Benchmark for rossite (CaV2O6·4H2O)

Volume. Calculations give 9.93 Å³/atom with r²SCAN. Measurements give 10.13 Å³/atom (298 K, diffraction).

Density. Calculations give 2.47 g/cm³ with r²SCAN. Measurements give 2.45 g/cm³ (rossite, measured specific gravity) and 2.4 g/cm³ (rossite, calculated from X-ray cell).